DFT results

Compound & Space group & Case & Method & Remark & Highest optical phonon frequency at Γ [cm⁻¹] & experiment \\
\hline
rhombohedral Ti2PtNiGe2 (titanium platinum nickel germanide) & R3m & +2% uniaxial deformation along [0001], cell otherwise fixed & DFT-r2SCAN & without LO-TO splitting & 288 & - \\
InGa6P7 & R3m & at 2 GPa & DFT-PBEsol & without LO-TO splitting & 396 & - \\
orthorhombic Ti3Se (titanium selenide) & Cmcm & fixed Ti3S cell & DFT-PBEsol & without LO-TO splitting & 360 & - \\
monoclinic In2BNP2 & Cm & -2.25% uniaxial deformation along [001], cell otherwise fixed & DFT-r2SCAN & without LO-TO splitting & 943 & - \\
orthorhombic Nb-Pd compound Nb5Pd & Cmmm & (010)-plane biaxial strain: -1% & DFT-PBEsol & without LO-TO splitting & 250 & - \\
cubic Mo3As (molybdenum arsenide) & Pm-3n & - & DFT-r2SCAN & without LO-TO splitting & 282 & - \\
tetragonal Ru-Rh-Al compound RuRhAl2 & P4/mmm & - & DFT-PBEsol & without LO-TO splitting & 357 & - \\
stannite CdCu2SiTe4 & - & (001)-plane biaxial strain: +1.5% & DFT-HSE06 & without LO-TO splitting & 361 & - \\
LuBrI2 & P21/m & +1.5% biaxial strain in the (010) plane & r²SCAN+D3(BJ) & without LO-TO splitting & 164 & - \\
tetragonal Ta-Cr compound Ta3Cr & P4/mmm & (100)-plane biaxial strain: -1% & DFT-PBEsol & without LO-TO splitting & 262 & - \\
tetragonal BaCs2Cl2Br2 & I4/mmm & - & DFT-r2SCAN & without LO-TO splitting & 232 & - \\
cubic Sc-Co-Al compound ScCo2Al & Fm-3m & - & DFT-r2SCAN & without LO-TO splitting & 337 & - \\
orthorhombic TiMo2Sb (titanium molybdenum antimonide) & Ama2 & - & PET-OMat-S (machine-learned potential) & without LO-TO splitting & 276 & - \\
rhombohedral Pt2Ti2GeSi & R3m & - & DFT-PBEsol & without LO-TO splitting & 326 & - \\
Ba3InN3 & P63/m & - & DFT-PBEsol & without LO-TO splitting & 512 & - \\
orthorhombic hafnium digermanide & Cmcm & (010)-plane biaxial strain: -1.5% & DFT-r2SCAN & without LO-TO splitting & 253 & - \\
tetragonal Zr-Fe-Pd compound Zr4FePd & P4/mmm & - & DFT-r2SCAN & without LO-TO splitting & 213 & - \\
paramontroseite vanadium dioxide & - & - & PET-OMat-S (machine-learned potential) & doubtful: it relaxed to a cell whose proportions differ from the given one's by over 8%; without LO-TO splitting & 787 & VO2 (low-temperature phase, P21/c): highest zone-centre phonon 710 cm⁻¹ (infrared-active, E perpendicular to a_m, infrared spectroscopy) \\
tetragonal silver aluminum sulfide & P-4m2 & - & DFT-r2SCAN & without LO-TO splitting & 469 & - \\
orthorhombic WRu3O8 (tungsten ruthenium oxide) & Immm & - & DFT-PBEsol & without LO-TO splitting & 774 & - \\
BaSrMgMoO6 & F-43m & - & DFT-r2SCAN & without LO-TO splitting & 808 & - \\
cubic Ti-Pd-Cu compound Ti6PdCu & Pm-3 & - & DFT-r2SCAN & without LO-TO splitting & 297 & - \\
orthorhombic silica & Ibam & -3.6% uniaxial deformation along [100], cell otherwise fixed & DFT-PBEsol & without LO-TO splitting & 1201 & unstrained SiO2 (rutile (stishovite), P42/mnm): highest zone-centre phonon 967 cm⁻¹ (Raman scattering) \\
KBaSb & F-43m & - & PBEsol+D3(BJ) & without LO-TO splitting & 126 & - \\
trigonal ZnPb2Se2Te & P-3m1 & fixed Pb2CdSe2Te cell & DFT (LDA) & without LO-TO splitting & 140 & - \\
cubic Nb-Ni-Pt compound Nb6NiPt & Pm-3 & - & DFT-HSE06 & without LO-TO splitting & 316 & - \\
tetragonal Al2PdIr2FeTi2 & P-4m2 & (001)-plane biaxial strain: +1% & DFT-PBEsol & without LO-TO splitting & 350 & - \\
tetragonal Na2CdSnSe4 (sodium cadmium tin selenide) & I-4 & - & DFT-PBEsol & without LO-TO splitting & 232 & - \\
NiAs-type magnesium selenide & P6_3/mmc & - & DFT-r2SCAN & without LO-TO splitting & 374 & - \\
trigonal LiBiCl6 (lithium bismuth chloride) & P312 & - & DFT-PBEsol & without LO-TO splitting & 261 & - \\
hexagonal diamond Si & P63/mmc & -1% biaxial strain in the (11-20) plane & DFT-HSE06 & without LO-TO splitting & 532 & unstrained Si (4-layer polytype, P63/mmc): highest zone-centre phonon 516 cm⁻¹ (powder, Raman at room temperature) \\
tetragonal CaScSb (calcium scandium antimonide) & P4/nmm & - & DFT-HSE06 & without LO-TO splitting & 245 & - \\